Simulation summary

| Crystal | Space group | System | Functional | Remark | Result | measured |
|---|---|---|---|---|---|---|
| Ga$_5$Al$_2$As$_4$Bi$_3$ | R3m, rhombohedral | - | HSE06 | - | computed band gap 0.00 eV | - |
| wolframite-type NiMoO4 | P2/c | at 20 GPa | r²SCAN | - | net moment 0.33 μB per atom | - |
| Mo$_2$V$_3$Zr$_2$ | R$\bar{3}$m, rhombohedral | - | HSE06 | doubtful: this method may have relaxed the cell to another structure than the given one | energy of formation 0.15 eV per atom | - |
| CuRh$_4$Sc$_5$ | P4/mmm, tetragonal | - | PBEsol | - | energy of formation -0.87 eV per atom | - |
| NbGaF$_8$ | Cmmm, orthorhombic | - | PET-MAD-S 1.6+D3(BJ) (machine-learned potential) | - | lowest optical phonon at the zone centre (negative if imaginary) 43.52 cm⁻¹ | - |
| Co4Pd4PtRu4 | I4/m | - | PET-OMat-S (machine-learned potential) | - | lowest optical phonon at the zone centre (negative if imaginary) 78.96 cm⁻¹ | - |
| Sn₆SSeTe₄ | P3̄m1 | - | vdW-DF2 | - | energy of formation -0.37 eV per atom | - |
| Li$_2$RbCsBr$_4$ | Imm2, orthorhombic | under +2.4% shear between [100] and [010] | optPBE-vdW | - | mean electron mass 0.38 electron masses | - |
| GaZnTiZr | I$\bar{4}$m2, tetragonal | -3.6% biaxial (001) strain at constant perpendicular cell length | r²SCAN | - | density of states within about 0.2 eV of the Fermi level 0.690 states/eV per atom; mean Fermi velocity 3.662 10⁵ m/s; energy relative to the unstrained cell 38.70 meV/atom; mean in-plane stress, positive in tension -10.58 GPa | - |
| V2MnPd9 | P4/mmm | on the lattice of Nb2MnPd9 | r²SCAN | - | density of states within about 0.4 eV of the Fermi level 0.927 states/eV per atom; spin polarisation near the Fermi level 35.41 %; shear modulus (Hill average) 63.00 GPa; Young's modulus (Hill average) 164.3 GPa; elastic constant C11 190.3 GPa; elastic constant C12 115.0 GPa | - |
| ZnCd$_3$S$_3$Te | P3m1, trigonal | +1% uniaxial strain parallel to [11$\bar{2}$0] | SevenNet-0+D3(BJ) (machine-learned potential) | - | volume 25.8 Å³ per atom | - |
| Sn$_3$Si$_2$ | R$\bar{3}$m, rhombohedral | -1% equibiaxial strain in (0001) | r²SCAN | - | volume 28.3 Å³ per atom | - |
| BiCaSeS | R3m, rhombohedral | - | BEEF-vdW | - | volume 27.5 Å³ per atom | - |
| Pb$_3$SnIn$_2$Fe$_6$ | Imm2, orthorhombic | - | PBEsol | not the ground state | density of states within about 0.4 eV of the Fermi level 0.706 states/eV per atom; spin polarisation near the Fermi level -34.35 %; largest spin moment on one atom 2.043 μB | - |
| Pt$_2$Si$_3$ | P6$_3$/mmc, hexagonal | pressurized to 4 GPa | LDA | - | volume 15.3 Å³ per atom | - |
| Au$_6$Si | P4/mmm, tetragonal | - | LDA | doubtful | density of states within about 0.2 eV of the Fermi level 0.326 states/eV per atom | - |
| Pt$_2$Ge$_3$Se$_5$ | R$\bar{3}$m, rhombohedral | pressurized to 6 GPa | v2-sregTM | doubtful | density of states within about 0.2 eV of the Fermi level 0.404 states/eV per atom | - |
| PtZrMoSe6 | P3m1 | - | r2SCAN+rVV10 | - | lattice constant a 3.634 Å; lattice constant c 17.73 Å; density 7.009 g/cm³; mean distance to the nearest neighbour 2.582 Å | - |
| L21 GaCo$_2$Fe | - | - | r²SCAN | - | volume 11.4 Å³ per atom | volume = 11.80 Å³/atom (diffraction) |
| Sn$_4$C$_2$TeSe | P$\bar{6}$m2, hexagonal | pressurized to 6 GPa | LDA | - | volume 18.3 Å³ per atom | - |
| ZnHg$_2$Mg$_2$Te$_5$ | R3m, rhombohedral | - | r²SCAN | - | energy of formation -0.39 eV per atom | - |
| CdCu$_2$SiSeS$_3$ | P1, triclinic | - | LDA | - | hole mass (harmonic mean over directions) 0.509 m_e | - |
| orthorhombic beryllium silicon nitride | - | -0.8% uniaxial strain parallel to [010] | PBEsol | - | longest distance from N to its first shell of neighbours 1.776 Å; mean transverse strain 0.140 % | - |
| Cd4SnSe2Te3 | R-3m | - | PET-OMat-S (machine-learned potential) | - | bulk modulus 46 GPa | - |
| Ga$_2$Pd$_4$Mg$_3$ | P$\bar{3}$m1, trigonal | -2.4% equibiaxial strain in (0001) | r2SCAN+SOC | - | volume 15.0 Å³ per atom | - |
| NaGaTe₂ | Cccm | - | PBEsol | - | energy of formation -0.49 eV per atom | - |
| SnGaFe$_2$Mn$_4$ | Pmmm, orthorhombic | - | PBEsol | - | energy of formation 0.05 eV per atom | - |
| 2H-strontium nickelate | - | - | HISS | - | mean electron mass 1.27 electron masses | - |
| Co$_4$RhRuSc$_2$C$_2$ | I4/mmm, tetragonal | - | PBEsol | - | volume 11.5 Å³ per atom | - |
| TlCoF6 | R-3 | - | r²SCAN | - | lattice constant a 5.081 Å; lattice constant c 14.24 Å; density 5.904 g/cm³; mean distance to the nearest neighbour 1.940 Å | - |
| Pd2AgCu3 | I4/mmm | I4/mmm order with 67% unlike pairs | OFR2 | - | density of states within about 0.4 eV of the Fermi level 0.299 states/eV per atom | - |
| Fe2NiZnP | P4/mmm | - | PET-OMat-S (machine-learned potential) | not the ground state | elastic constant C11 272.6 GPa; elastic constant C12 -2.15 GPa; elastic constant C13 24.36 GPa; elastic constant C33 312.1 GPa; elastic constant C44 -0.27 GPa | - |